Computed values

Formula  Symmetry  Case  Theory  Remark  Result  expt.
cubic SrGa2O4  Fd-3m, No. 227  -  r2SCAN  -  energy of formation -2.23 eV/atom  -
tetragonal ordered AlP0.25As0.5Sb0.25  I-42m, No. 121  (100) slab, 14.4 Å thick layer  PBEsol  -  electron affinity 4.78 eV  -
monoclinic ordered ZrSnS3.5Se0.5  Pm, No. 6  2D slab, number of layers: 1  HSE12  -  electron affinity 5.94 eV  -
tetragonal CrPO5  P4/n, No. 85  -  r²SCAN+rVV10  -  lattice constant a 5.863 Å; density 3.552 g/cm³; mean distance to the nearest neighbour 1.535 Å; mean spacing of the layers 4.433 Å  -
monoclinic RhBr3  C2/m, No. 12  2D slab, 2 ML  HSE06+D3  -  computed smallest direct gap 2.818 eV  -
tetragonal Pt5TlP  P4/mmm, No. 123  neutral nitrogen interstitial, 28-atom host supercell  r²SCAN+rVV10  -  density of states within about 0.4 eV of the Fermi level 0.305 states/eV per atom  -
trigonal CoPtCu4  P-3m1, No. 164  -  BEEF-vdW  -  density of states within about 0.2 eV of the Fermi level 0.545 states/eV per atom; spin polarisation near the Fermi level -42.17 %; largest spin moment on one atom 1.631 μB  -
orthorhombic SrGa2Te4  Cccm, No. 66  -  PBEsol  -  computed widest gap near the Fermi level 0.217 eV; computed gap between filled and empty levels 0.217 eV  SrGa2Te4 (I4/mcm): band gap = 0.93 eV (powder, 295 K, diffuse reflectance)
6R-TaS2  R3m, No. 160  calcium dopant on a tantalum site (site 2 of 2), 1-in-8 replacement  rev-vdW-DF2  -  density of states within about 0.4 eV of the Fermi level 0.423 states/eV per atom  -
tetragonal Ca2Pd3AuSi4  P-4m2, No. 115  copper dopant on a gold site, 1-in-4 replacement  HSE06  -  density of states within about 0.4 eV of the Fermi level 0.377 states/eV per atom  -
monoclinic ordered Cd0.5Zn0.5S0.8Se0.2  Cm, No. 8  neutral zinc vacancy (site 2 of 5), 40-atom host supercell  PBEsol  doubtful  net spin moment of the cell 0.339 μB; largest spin moment on one atom 0.077 μB  -
monoclinic Ga4Al3N5P2  Cm, No. 8  neutral gallium vacancy (site 2 of 4), 28-atom host supercell  SOGGA  doubtful: the moment doesn't fit the electron count, so bands are partly filled on this k-mesh  computed gap between filled and empty levels 0.000 eV  -
monoclinic ordered In2S1.5Se1.5  Cm, No. 8  bromine dopant on a selenium site (site 2 of 3), 1-in-9 replacement  r2SCAN  -  lattice constant a 13.50 Å; lattice constant b 4.142 Å; lattice constant c 11.46 Å; mean distance from the doped site to its 3 nearest neighbours 2.834 Å; change in volume per atom 2.310 %  -
InSiTe3  -  sheet  r2SCAN  -  ionization energy 5.51 eV  -
LaIr2SiGe  I212121  -  r2SCAN  -  mean distance from Si to its 4 nearest neighbours 2.461 Å  -
hexagonal Fr2RbSb  P6_3/mmc, No. 194  (0001) slab, 12.0 Å thick layer  PET-MAD-S 1.6 (machine-learned potential)  -  surface energy 0.13 J/m2  -
rhombohedral NbW3Al2N6  R3, No. 146  -  HSE06  -  density of states within about 0.4 eV of the Fermi level 0.265 states/eV per atom; shear modulus (Hill average) 60.12 GPa; Young's modulus (Hill average) 168.0 GPa; elastic constant C11 405.0 GPa; elastic constant C12 203.6 GPa; elastic constant C13 166.7 GPa  -
orthorhombic Ni7Li3Cu2  Pmm2, No. 25  -  PBEsol  -  energy of formation 0.01 eV/atom  -
Cs2PbCl2Br2  I4/mmm  (100) surface, 14.0 Å film  HISS  -  ionization energy 6.11 eV  -
orthorhombic NaLi2AsO4  Pmn2_1, No. 31  (110) slab, 8.4 Å thick layer  HSE06  -  ionization energy 6.61 eV  -
trigonal RaCd2P2  P-3m1, No. 164  (11-20) slab, 4.4 Å thick layer  PBEsol  -  electron affinity 2.92 eV  -
Sr2Cu3Al6  P-62m  -  PBEsol  doubtful  density of states within about 0.4 eV of the Fermi level 0.427 states/eV per atom  -
orthorhombic BeZnTe2  Pna2_1, No. 33  -  r2SCAN  doubtful  mean electron mass 0.30 m_e  -
hexagonal V3S4  P6_3/m, No. 176  bromine dopant on a sulfur site (4-fold site), 6.25% Br-doped  HSE06  -  density of states within about 0.4 eV of the Fermi level 0.175 states/eV per atom  -
Ag3La2GaO6  C2/m  -  PBEsol  doubtful: the cell and its end members may not have kept one structure  energy of mixing from AgGaO2 and AgLaO2 in the R-3m structure 94.69 meV/atom  -
tetragonal HfMnPd14  P4/mmm, No. 123  -  PBEsol+DMFT  doubtful: differences from other cells or methods may come from unequal k-meshes, smearings or other settings  largest lasting moment of a d shell in the paramagnet 3.934 μB; largest instantaneous moment of a d shell 4.018 μB  -
monoclinic NaVF4  P2_1/c, No. 14  -  HSE06  -  computed band gap 3.11 eV  -
monoclinic Ca2NiSn2  C2/m, No. 12  -  optB86b-vdW  -  density of states within about 0.4 eV of the Fermi level 0.552 states/eV per atom  -
Cu2AsO4  I41/amd  neutral Cu-on-As antisite, 28-atom cell, from the pure elements  r2SCAN  -  defect formation energy 1.83 eV  -
trigonal ordered WS0.5Se0.5Te  P3m1, No. 156  neutral antisite sulfur on the selenium sublattice, 24-atom host supercell  GW (G0W0 from HSE06)  -  computed widest gap near the Fermi level 0.978 eV; computed gap between filled and empty levels 0.978 eV  -
tetragonal BaAu2GaAl  I-4m2, No. 119  (100) slab, 8.9 Å thick layer  PBEsol  -  work function 3.54 eV  -
hexagonal MoVS2Se2  P-6m2, No. 187  neutral antisite vanadium on the molybdenum sublattice, supercell size: 24 atoms, reference: pure elements  r²SCAN+D3(BJ)  -  defect formation energy 0.14 eV  -